GGA-PBEsol gives orthorhombic barium dihydride a D_calc of 4.326 g/cc, a mean distance to the closest neighbouring atom of 2.639 Å, a lattice parameter along the a axis of 6.695 Å, a b-axis lattice constant of 4.119 Å, a cell length c of 7.758 Å and a mean distance between the barium site and the 9 closest atoms of 2.754 Å. As measured, it has a density of 4.16 g/cm³ (orthorhombic, 298 K) and a = 6.792, b = 4.168, c = 7.858 Å (diffraction, on the paper's own axes). GGA-PBEsol gives hexagonal La₂LuScO₆ (space group P-6m2, no. 187) a D_calc of 6.440 g/cc, a mean distance to the closest neighbouring atom of 2.166 Å, a lattice parameter along the a axis of 3.765 Å, a cell length c of 12.47 Å and a mean distance between the lanthanum site and the 6 closest atoms of 2.406 Å. GGA-PBEsol predicts that rhombohedral LaInSc₂O₆ (space group R3, no. 146) has a D_calc of 5.191 g/cc, a mean distance to the closest neighbouring atom of 2.120 Å, a lattice parameter along the a axis of 5.715 Å, a cell length c of 14.92 Å and a mean distance between the indium site and the 6 closest atoms of 2.240 Å. GGA-PBEsol gives tetragonal dihafnium nitride (Hf₂N) (space group P4₂/mnm, no. 136) a D_calc of 13.61 g/cc, a mean distance to the closest neighbouring atom of 2.213 Å, a lattice parameter along the a axis of 5.295 Å, a cell length c of 3.228 Å and a mean distance between the hafnium site and the 3 closest atoms of 2.221 Å. PBE+D3(BJ) gives trigonal NbW₃S₄Se₄ (space group P3m1, no. 156) a D_calc of 8.004 g/cc, a mean distance to the closest neighbouring atom of 2.474 Å, a lattice parameter along the a axis of 3.252 Å, a cell length c of 24.67 Å and a mean distance between the tungsten site and the 6 closest atoms of 2.494 Å. GGA-PBE predicts that rhombohedral B₂NAs (space group R3m, no. 160) has a D_calc of 4.620 g/cc, a mean distance to the closest neighbouring atom of 1.726 Å, a lattice parameter along the a axis of 3.033 Å, a cell length c of 14.96 Å and a mean distance between the arsenic site and the 4 closest atoms of 1.979 Å. GGA-PBE gives rhombohedral Ge₂SSe (space group R-3m, no. 166) a D_calc of 5.001 g/cc, a mean distance to the closest neighbouring atom of 2.752 Å, a lattice parameter along the a axis of 3.919 Å, a cell length c of 19.19 Å and a mean distance between the germanium site and the 6 closest atoms of 2.771 Å. GGA-PBEsol gives hexagonal lanthanum monoarsenide (LaAs) (space group P6₃/mmc, no. 194) (at 1 GPa) a D_calc of 6.179 g/cc, a mean distance to the closest neighbouring atom of 3.052 Å and a shortest La–X distance (X any atom) of 3.040 Å. GGA-PBEsol gives trigonal InGa₂As₃ (space group P3m1, no. 156) a D_calc of 5.404 g/cc, a mean distance to the closest neighbouring atom of 2.495 Å, a lattice parameter along the a axis of 4.089 Å, a cell length c of 20.33 Å and a mean distance between the arsenic site and the 4 closest atoms of 2.518 Å. GGA-PBEsol gives Ti3SiSe8 (space group C2/m) a D_calc of 5.392 g/cc, a mean distance to the closest neighbouring atom of 2.480 Å, a lattice parameter along the a axis of 11.06 Å, a b-axis lattice constant of 7.137 Å, a cell length c of 6.268 Å and an angle β between the conventional lattice vectors a and c of 90.96 °. GGA-PBE gives tetragonal Pb₂TiSnO₆ (space group P4/mmm, no. 123) a D_calc of 8.497 g/cc, a mean distance to the closest neighbouring atom of 2.156 Å, a lattice parameter along the a axis of 4.054 Å, a cell length c of 8.052 Å and a mean distance between the lead site and the 12 closest atoms of 2.860 Å. PBE+D3(BJ) gives rhombohedral AlSbTe₃ (space group R3m, no. 160) a D_calc of 6.155 g/cc, a mean distance to the closest neighbouring atom of 2.864 Å, a lattice parameter along the a axis of 4.101 Å, a cell length c of 29.54 Å and a mean distance between the aluminum site and the 6 closest atoms of 2.830 Å. GGA-PBE predicts that rhombohedral ScPt₂In₃ (space group R3m, no. 160) has a D_calc of 9.592 g/cc, a mean distance to the closest neighbouring atom of 2.771 Å, a lattice parameter along the a axis of 4.576 Å, a cell length c of 22.32 Å and a mean distance between the scandium site and the 4 closest atoms of 2.789 Å. GGA-PBE gives monoclinic RhCoCuNi (space group Cm, no. 8) a D_calc of 9.699 g/cc, a mean distance to the closest neighbouring atom of 2.504 Å, a lattice parameter along the a axis of 8.442 Å, a b-axis lattice constant of 10.26 Å, a cell length c of 6.146 Å and an angle β between the conventional lattice vectors a and c of 133.1 °. GGA-PBEsol predicts that CuW3 (space group Fm-3m) has a D_calc of 17.27 g/cc, a mean distance to the closest neighbouring atom of 2.678 Å, a lattice parameter along the a axis of 6.184 Å and a mean distance between the copper site and the 8 closest atoms of 2.678 Å. DFT-LDA predicts that rhombohedral Hf₂CB (space group R-3m, no. 166) has a D_calc of 12.43 g/cc, a mean distance to the closest neighbouring atom of 2.311 Å, a lattice parameter along the a axis of 3.262 Å, a cell length c of 16.52 Å and a mean distance between the boron site and the 6 closest atoms of 2.378 Å. GGA-PBE predicts that hexagonal IrAl₅Cu (space group P-6m2, no. 187) (remark: doubtful: the k-mesh, or the interpolation on it, may be too coarse) has a D_calc of 6.070 g/cc, a mean distance to the closest neighbouring atom of 2.650 Å, a lattice parameter along the a axis of 2.877 Å, a cell length c of 29.82 Å and a mean distance between the iridium site and the 12 closest atoms of 2.735 Å. GGA-PBE gives trigonal PbSi₃Ge₄ (space group P3m1, no. 156) a D_calc of 4.952 g/cc, a mean distance to the closest neighbouring atom of 2.469 Å, a lattice parameter along the a axis of 4.065 Å, a cell length c of 13.64 Å and a mean distance between the lead site and the 4 closest atoms of 2.685 Å. GGA-PBE predicts that tetragonal YInN₂ (space group P4/mmm, no. 123) has a D_calc of 6.850 g/cc and a mean distance to the closest neighbouring atom of 2.413 Å. GGA-PBE gives trigonal calcium digermanide (CaGe₂) (space group P-3m1, no. 164) a D_calc of 4.324 g/cc, a mean distance to the closest neighbouring atom of 2.733 Å, a lattice parameter along the a axis of 4.059 Å, a cell length c of 4.988 Å and a mean distance between the calcium site and the 6 closest atoms of 3.059 Å. GGA-PBE gives monoclinic elemental selenium (Se) (space group C2/m, no. 12) a D_calc of 5.664 g/cc, a mean distance to the closest neighbouring atom of 2.676 Å, a lattice parameter along the a axis of 6.940 Å, a b-axis lattice constant of 3.869 Å, an angle β between the conventional lattice vectors a and c of 91.87 ° and a mean distance between the selenium site and the 6 closest atoms of 2.864 Å. As measured, Se (hexagonal-rhombohedral (grey, metallic), P3121) has a density of 4.82 g/cm³. GGA-PBE predicts that rhombohedral Y₃InN₄ (space group R-3m, no. 166) has a D_calc of 6.338 g/cc, a mean distance to the closest neighbouring atom of 2.422 Å, a lattice parameter along the a axis of 3.460 Å, a cell length c of 33.17 Å and a mean distance between the indium site and the 6 closest atoms of 2.408 Å. GGA-PBE predicts that MnFePt6 (space group P4/mmm) has a D_calc of 17.68 g/cc, a mean distance to the closest neighbouring atom of 2.758 Å, a lattice parameter along the a axis of 3.916 Å, a cell length c of 7.844 Å and a mean distance between the platinum site and the 12 closest atoms of 2.771 Å. r²SCAN gives tetragonal MgLaTiO₄ (space group I4mm, no. 107) a D_calc of 5.275 g/cc, a mean distance to the closest neighbouring atom of 1.924 Å, a lattice parameter along the a axis of 3.843 Å, a cell length c of 11.72 Å and a mean distance between the titanium site and the 9 closest atoms of 2.506 Å. rev-vdW-DF2 predicts that MoTaSe4 (space group P-6m2) has a D_calc of 7.706 g/cc, a mean distance to the closest neighbouring atom of 2.573 Å, a lattice parameter along the a axis of 3.377 Å, a cell length c of 12.93 Å and a mean distance between the tantalum site and the 6 closest atoms of 2.592 Å. GGA-PBE gives hexagonal KSnAsCl₂ (space group P-6m2, no. 187) a D_calc of 3.019 g/cc, a mean distance to the closest neighbouring atom of 2.798 Å, a lattice parameter along the a axis of 4.643 Å, a cell length c of 8.947 Å and a mean distance between the tin site and the 5 closest atoms of 2.692 Å. GGA-PBEsol gives trigonal LuBiGa₂O₆ (space group P-3m1, no. 164) a D_calc of 8.201 g/cc, a mean distance to the closest neighbouring atom of 1.996 Å, a lattice parameter along the a axis of 3.490 Å, a cell length c of 11.89 Å and a mean distance between the bismuth site and the 6 closest atoms of 2.352 Å. GGA-PBE predicts that TiCrBi (space group P-62m) (remark: doubtful) has a D_calc of 8.703 g/cc, a mean distance to the closest neighbouring atom of 2.780 Å, a lattice parameter along the a axis of 7.181 Å, a cell length c of 3.959 Å and an average Bi-site bond length (first coordination sphere) of 2.819 Å. GGA-PBE gives monoclinic Sc₂InYN₄ (space group P2/m, no. 10) a D_calc of 5.723 g/cc, a mean distance to the closest neighbouring atom of 2.296 Å, a lattice parameter along the a axis of 5.679 Å, a b-axis lattice constant of 3.306 Å, a cell length c of 5.746 Å and an angle β between the conventional lattice vectors a and c of 109.9 °. GGA-PBEsol predicts that cubic Li₂SnCl₆ (space group Fm-3m, no. 225) has a D_calc of 2.553 g/cc, a mean distance to the closest neighbouring atom of 2.642 Å, a lattice parameter along the a axis of 9.649 Å and a mean distance between the lithium site and the 12 closest atoms of 3.411 Å. DFT-LDA gives high quartz (silicon(IV) oxide) a D_calc of 2.482 g/cc, a mean distance to the closest neighbouring atom of 1.599 Å, a lattice parameter along the a axis of 5.026 Å, a cell length c of 5.512 Å and a shortest Si–X distance (X any atom) of 1.599 Å. When it is measured, the density is 2533 kg/m³, or 2.533 g/cm³ (β-quartz, high-temperature phase) and a = 4.999, c = 5.459 Å (β-quartz). r²SCAN gives TaNSe (space group C2/m) a D_calc of 7.426 g/cc, a mean distance to the closest neighbouring atom of 2.116 Å, a lattice parameter along the a axis of 13.21 Å, a b-axis lattice constant of 3.825 Å, a cell length c of 9.721 Å and an angle β between the conventional lattice vectors a and c of 93.95 °.